Calculations on the (001) surface of OsSe2 (space group Pa-3) (8.9 Å film) with PBEsol yield an average nearest-neighbor distance of 2.391 Å, a geometric slab thickness excluding atomic radii of 7.361 Å and a closest atom–atom distance of 2.334 Å. With PBE, we obtain for In3Al5GaN9 (space group Cm, no. 8) (dopants close together) a d_min(Ga–Ga) of 3.158 Å. With PBE, we obtain for N at the C position in Pb2CGe (space group R3m, no. 160) (N doping level: 25%) an average DOS within approximately ±0.4 eV of the Fermi level of 0.315 states/eV per atom. With r2SCAN, we obtain for TiWO4 (space group I-4m2, no. 119) a lattice constant a of 3.901 Å, a cell parameter along the c axis of 8.613 Å, a crystal density of 7.491 g/cm³, an average nearest-neighbor distance of 1.952 Å and a closest atom–atom distance of 1.951 Å. With MS2, we obtain for the (100) TiPdSi2 surface (space group P21/m, no. 11) (9.7 Å thin film) (remark: doubtful: it includes the strain energy of another functional's geometry) a surface energy per unit area of 1.47 J/m^2. Calculations on ordered Sn0.5Si0.5O2 (space group Cmmm, no. 65) with PBE yield a ΔE_f of -1.97 eV per atom. With PBEsol, we obtain for Cs2PtH6 (space group Fm-3m, no. 225) a lattice constant a of 8.835 Å, a crystal density of 4.497 g/cm³, an average nearest-neighbor distance of 1.984 Å and a closest atom–atom distance of 1.644 Å. As measured, it has a = 8.95 Å. Calculations on the (10-11) surface of hexagonal diamond (C) (4.8-Å-thick slab passivated with hydrogen) with PBE yield an electron affinity χ of 0.89 eV. Calculations on a neutral O interstitial in Li2Sr2Mg2O5 (space group P-3m1) (33-atom cell) with WC yield a calculated widest DOS gap near the Fermi level E_F of 2.892 eV and a calculated electronic gap between occupied and empty levels of 2.892 eV. Calculations on ordered MgBr0.5Cl1.5 (space group Cm, no. 8) with PBE+D3(BJ) yield a crystal density of 2.796 g/cm³, an average nearest-neighbor distance of 2.529 Å, a lattice constant a of 13.56 Å, a b lattice parameter of 3.670 Å, a cell parameter along the c axis of 6.343 Å and a cell angle beta (conventional cell) of 117.8 degrees. With RPBE, we obtain for zinc-blende CdTe a bulk modulus B_0 of 27 GPa. Experimentally, it has a bulk modulus of 42 GPa (zincblende). Calculations on Mg2AgLa (space group Fm-3m, no. 225) with PBEsol (remark: doubtful: the cell and its end members may not have kept one structure) yield a mixing enthalpy with respect to Fm-3m Mg3La and Fm-3m Ag3La of 30.65 meV/atom. With LDA, we obtain for the (100) surface of TiNbCu2 (space group P2/m) (9.6 Å film) (remark: doubtful: it includes the strain energy of another functional's geometry) a surface energy per unit area of 2.47 J/m^2. Calculations on the (010) Ga2AlAs2Sb surface (space group Cm, no. 8) (8.4 Å thin film) with PBEsol+D3 yield an electron affinity χ of 3.90 eV. Calculations on the (10-10) surface of Mg2SnZn3S3Se3 (space group P31m) (6.0 Å film) with PBE yield an average nearest-neighbor distance of 2.407 Å, a geometric slab thickness excluding atomic radii of 4.981 Å and a closest atom–atom distance of 2.293 Å. With PBE, we obtain for the (11-20) CoPtSi4 surface (space group R-3m, no. 166) (7.8 Å thin film) a work function of 5.01 eV. Calculations on a neutral Zn vacancy in MgZn4O5 (space group I-4) (30-atom cell, from the pure elements) with PBE (remark: doubtful: it includes the strain energy of another functional's geometry) yield an energy of formation of 6.12 eV. Calculations on the (110) surface of TiNbC2 (space group P4/mmm) (6.6 Å film) with r2SCAN yield an average DOS within approximately ±0.2 eV of the Fermi level of 0.258 states/eV per atom. With LDA, we obtain for antifluorite Li2O an orientationally averaged electronic relative permittivity ε_r,∞ of 2.929, a directionally averaged long-wavelength refractive index of 1.711 and a birefringence (n_e − n_o) of 0.000. When it is measured, the electronic permittivity is 2.68 (infrared reflectivity) and the refractive index is 1.644 (cubic, at 589 nm, 298 K). With PBEsol, we obtain for the (110) surface of BeNi (space group Pm-3m) (5.5 Å film) an average nearest-neighbor distance of 2.212 Å, a geometric slab thickness excluding atomic radii of 3.669 Å and a closest atom–atom distance of 2.185 Å. With PBE+D3(BJ), we obtain for a sheet of α-TiNI (space group Pmmn) (2 layers) a calculated band gap of 0.00 eV. With PBEsol, we obtain for a neutral Li-on-Pb antisite in Li2MgPb (space group P63/mmc) (24-atom cell) (remark: doubtful: the moment doesn't fit the electron count, so bands are partly filled on this k-mesh) a calculated electronic gap between occupied and empty levels of 0.000 eV. Calculations on a neutral Li interstitial in ZnGeAs2 (space group R3m, no. 160) (28-atom supercell) with PBE yield an average DOS within approximately ±0.4 eV of the Fermi level of 0.154 states/eV per atom. With LDA, we obtain for a neutral Sb-site vacancy in InSb-I (supercell size: 32 atoms, chemical potential limit: Sb-rich) an energy of formation of 2.43 eV. Calculations on the (010) eta2-AlCu surface (6.0 Å thin film) with LDA yield an average nearest-neighbor distance of 2.445 Å, a geometric slab thickness excluding atomic radii of 4.187 Å and a closest atom–atom distance of 2.389 Å. Calculations on hexagonal Mn3Ga with PBEsol (remark: not the ground state; doubtful: the run may have ended in a false, metastable or unconverged electronic or spin state) yield a total magnetic moment per atom of 0.84 μ_B/atom. Experiment gives it a saturation moment per atom of 0.015 μB (Ni3Sn type (D0_19), 0 K, from saturation magnetization). Calculations on ordered AlP0.75As0.25 (space group R3m, no. 160) with PBE+D3(BJ) yield a directionally averaged hole effective mass (harmonic mean) of 0.339 m₀. With LDA, we obtain for Bi substituting for Se (site 3 of 5) in W4S3Se5 (space group P3m1) (1 in 15) (remark: doubtful) a net magnetic moment of the simulation cell (spin only) of 0.356 μB and a largest local spin magnetic moment μ_spin of 0.114 μB. Calculations on the (001) alpha-MoSi2 surface (11.7 Å thin film) with PBEsol yield an average DOS within approximately ±0.2 eV of the Fermi level of 0.339 states/eV per atom. Calculations on a neutral Ta-on-Pb antisite in TaPbS2 (space group P63/mmc, no. 194) (32-site supercell, all Δμ = 0 relative to the elemental phases) with PBEsol (remark: doubtful) yield an energy of formation of 2.70 eV. Calculations on the (100) surface of Co2Sb (space group P4/nmm) (5.6 Å film) with PBEsol yield a work function of 4.59 eV. With PBE, we obtain for the (110) TiNbSi4 surface (space group F222, no. 22) (8.4 Å thin film) an average nearest-neighbor distance of 2.514 Å, a geometric slab thickness excluding atomic radii of 7.747 Å and a closest atom–atom distance of 2.453 Å.